compound; symmetry; functional; result; measured
CCa3Se; P3m1, #156; r²SCAN; volume 29 Å^3/atom; -
Cr3GaGe2Ti3; P-6, #174; PBEsol+DMFT at 600 K with a fixed double counting; share of the density of states projected onto magnetic ions at the poorer gap edge in dynamical mean-field theory (0 if there is no gap or a wide band sets it) 0.00 %; -
anhydrite II (CaO4S); -; r²SCAN; volume 13 Å^3/atom; volume = 12.72 Å³/atom (diffraction)
AgSiZr2; I4/mmm, #139; r²SCAN; E_form -0.3 eV atom⁻¹; -